Computed values

2H-MoSe2 in P63/mmc
functional: r2SCAN+D4
DOS effective mass of electrons m_de: 2.85 m₀
smallest splitting between the lowest and next conduction bands near the conduction band minimum: 0.00 eV
electron effective mass in the lightest direction: 0.58 m₀
maximum directional electron effective mass: 6.72 m₀
CB to CB+1 separation ΔE at the CBM k-point: 0.03 eV
hole density-of-states effective mass: 0.92 m₀
experiment: MoSe2 (P63/mmc): electron mass 0.8 m_e (monolayer)

SrHI in P4/nmm
functional: r²SCAN
ΔH_f: -1.37 eV atom⁻¹

TaInPb₂O₆ in R3
functional: r²SCAN
electronic part of the relative permittivity at the r²SCAN level: 5.58

MnLiN in P4/nmm
functional: HSE
calculated band gap E_g: 1.95 eV

CuBaF₄ in Cmc2₁
functional: r2SCAN+rVV10
volume per atom: 14.1 Å³/atom
experiment: volume 14.46 Å³/atom (diffraction)

RbSbSe₂ in C2/c
functional: r2SCAN+rVV10
static dielectric constant ε_0: 14.9

Nb₂LiS₄ in R3̄m
functional: r2SCAN+rVV10
ΔH_f: -1.40 eV atom⁻¹

Yb₂P in R3̄m
functional: GGA-PBEsol
E_g (PBEsol, f bands excluded, Hubbard-I valence): 0.0 eV

HfC₂N₄ in C2/m
functional: r2SCAN+D4
density: 4.84 g/cm^3
signed distance to the hull of all other phases (positive above): 96 meV atom⁻¹

SrH₂ in Fm3̄m, temperature: 300
functional: r²SCAN
κ_L along the highest-κ direction at 300 K (r2SCAN, BTE): 17.06 W m-1 K-1
isotopically pure average lattice thermal conductivity at 300 K (r2SCAN, BTE): 17.33 W m-1 K-1
four-phonon contribution to the total scattering rate of heat-carrying phonons at 300 K (BTE, r2SCAN): 4 %
thermal-conductivity-weighted median phonon mean free path at 300 K from r2SCAN BTE calculations: 45.2 nm
lattice thermal conductivity along the a axis at 300 K from the Boltzmann transport equation with r2SCAN: 17.06 W m-1 K-1
κ_ph(300 K) parallel to b from the Peierls–Boltzmann equation at the r²SCAN level: 17.06 W m-1 K-1

chalcopyrite AgInS2 in I-42d
functional: r²SCAN
volume per atom: 24.6 Å³/atom
experiment: volume 24.16 Å³/atom (diffraction)

ordered Ta₀.₅Nb₁.₅O₅ in P1
functional: r²SCAN
density: 6.10 g/cm^3
signed distance to the hull of all other phases (positive above): 1 meV atom⁻¹
cohesive energy (E_coh): 6.91 eV atom⁻¹

CrPSe₃ in C2/m
functional: r²SCAN
magnetic moment: 0.00 μ_B/atom

Li3In in P4/mmm
functional: GGA-PBEsol
resistivity of a square wire of width 8 nm at 300 K: 20.4 uOhm cm

Zn₂AuCaP₂ in P6₃/mmc
functional: r2SCAN+rVV10
ΔH_f: -0.62 eV atom⁻¹

BiBa₂ in R3̄m
functional: r²SCAN
ΔH_f: -0.88 eV atom⁻¹

CaNa₂SiO₄ in Pc
functional: GGA-PBEsol
ΔH_f: -2.54 eV atom⁻¹

ZrP₂ in Pnma
functional: r2SCAN+rVV10
spin polarization of the current (negative for minority spin): 0.0 %
square root of the Fermi-surface average of v_F²: 5.29 10⁵ m/s
lowest plasma frequency ω_p along any direction: 1.62 eV
bulk resistivity times mean free path, ρ_0λ: 53.0 10⁻¹⁶ Ω m²
ρλ along the best axis: 38.5 10⁻¹⁶ Ω m²
resistivity–mean free path product along the least favorable axis: 93.7 10⁻¹⁶ Ω m²

MgCN2 in I-4m2
functional: r²SCAN
calculated band gap E_g: 4.20 eV

SnAuSb in P6₃/mmc
functional: r2SCAN, from the optical spectrum
ω_p,intra: 5.69 eV

Zr2RuCu in Fm-3m
functional: r²SCAN
density: 8.29 g/cm^3
signed distance to the hull of all other phases (positive above): 67 meV atom⁻¹
cohesive energy (E_coh): 5.77 eV atom⁻¹
total DOS at the Fermi energy: 0.68 per eV per atom

BiNaS₂ in C2/c
functional: G0W0 from r2SCAN (with r2SCAN's spin-orbit coupling added)
minimum vertical band gap from one-shot GW with spin-orbit coupling: 0.92 eV
calculated energy difference between the lowest direct and fundamental quasiparticle gaps (G₀W₀ including spin–orbit coupling): 0.00 eV

AlCuTi in Imma
functional: r²SCAN
volume per atom: 14.5 Å³/atom

Ga₆Y₂Ca in P6/mmm
functional: r²SCAN
ΔH_f: -0.70 eV atom⁻¹